Computed values

Compound  Space group  Case  Method  Remark  Result  observed
FeRhNi2  P4/mmm  neutral Rh vacancy, relative to the pure elements, supercell of 32 atoms  DFT-PBEsol  -  defect formation energy 1.94 eV  -
Zr2Pt3Si4  P21/c  -  DFT (r2SCAN)  -  N(E) within ~0.4 eV of E_F 0.332 states/eV per atom  -
WC-type HfS (11-20) surface  -  film thickness 6.7 Å  WC  doubtful: it includes the strain energy of another functional's geometry  surface formation energy 2.08 J/m^2  -
Pd2Au4In5Sn3  P1  -  MS0  -  N(E) within ~0.4 eV of E_F 0.347 states/eV per atom  -
layered LiMoO2 (10-10) surface  R-3m  film thickness 4.0 Å  hybrid DFT (HSE06)  doubtful: it includes the strain energy of another functional's geometry  surface formation energy 1.65 J/m^2  -
Pt5Ni7 (001) surface  C2/m  film thickness 11.0 Å  HISS  -  theoretical bandgap 0.00 eV  -
La3Ir3Ga2  Cmcm  (010) surface, 11.8 Å film  hybrid DFT (HSE06)  -  workfunction 2.91 eV  -
Pb6Se5Te  C2/m  neutral Se-on-Pb antisite defect (site 1 of 2), 36-site supercell  hybrid DFT (HSE06)  -  theoretical largest E_g near the Fermi energy 0.414 eV; theoretical HOMO-LUMO energy gap ΔE_HL 0.000 eV  -
Y2IrIn  P4/mmm  -  HISS  doubtful  N(E) within ~0.2 eV of E_F 0.471 states/eV per atom  -
Zr4Ag  I4/mmm  Au substitutional on Ag, 1 of 5 replaced  r2SCAN+SOC  doubtful: it includes the strain energy of another functional's geometry  ΔE_sub -1.16 eV  -
TaMoWAl  I4/mmm  -  DFT (r2SCAN)  -  polycrystalline shear wave velocity 2.236 km/s; Debye temperature (elastic) 296.2 K  -
SrAuCuSi2  I-4m2  (100) surface, 6.4 Å film  r2SCAN+SOC  -  workfunction 3.85 eV  -
Ge2C  P21  neutral C vacancy (site 2 of 2), 24-site supercell, μ_Ge at the Ge-rich limit  DFT (r2SCAN)  -  defect formation energy 2.51 eV  -
FePt2Ni  -  (100) film, about 9 Å thick  DFT-PBEsol  -  N(E) within ~0.2 eV of E_F 1.114 states/eV per atom; electron spin polarization in an energy window around E_F -44.37 %; highest spin moment of any atom 3.202 μ_B  -
LaPd6Si4  P-6m2  -  hybrid DFT (HSE06)  -  N(E) within ~0.4 eV of E_F 0.358 states/eV per atom  -
Sr8BiSb5  I-4  neutral Sb vacancy (site 2 of 2), relative to the pure elements, supercell of 28 atoms  DFT (r2SCAN)  -  defect formation energy 0.69 eV  -
CaPt3B  P-6m2  neutral interstitial N atom, relative to the pure elements, supercell of 30 atoms  DFT (r2SCAN)  -  defect formation energy 1.97 eV  -
monoclinic wolframite ScNbO4  -  -  DD-RSH-CAM  -  theoretical largest E_g near the Fermi energy 6.294 eV; theoretical HOMO-LUMO energy gap ΔE_HL 6.294 eV  band gap 4.8 eV (monoclinic wolframite-type, powder, UV-vis diffuse reflectance)
MgZn2S2Se  Imm2  -  DFT-PBEsol  -  polycrystalline shear wave velocity 2.537 km/s; Debye temperature (elastic) 305.5 K  -
CoPtNi2  P4/mmm  neutral Ni vacancy, 32-site supercell  DFT-PBEsol  -  N(E) within ~0.4 eV of E_F 1.359 states/eV per atom; electron spin polarization in an energy window around E_F -60.85 %; net spin magnetization integrated over the cell 28.7 μ_B; highest spin moment of any atom 1.889 μ_B  -
WMoGe4  Cmmm  neutral Ge vacancy (next to 5 Ge, 3 Mo and 2 W), 36-atom cell  DFT-PBEsol  -  N(E) within ~0.4 eV of E_F 0.355 states/eV per atom  -
Ni6SiS2  I4mm  -  r2SCAN+rVV10  -  mean atomic volume 11.8 A^3/atom  -
Y2TeS  P63/mmc  -  PET-MAD-S 1.6 (machine-learned potential)  -  C44 60.33 GPa; Hill-averaged Poisson ratio 0.248; v_L (polycrystal) 4.774 km/s; polycrystalline shear wave velocity 2.764 km/s; Debye temperature (elastic) 312.5 K  -
ordered Ga0.2In0.6Al0.2N  Imm2  -  DFT-PBEsol  -  mean atomic volume 13.5 A^3/atom  -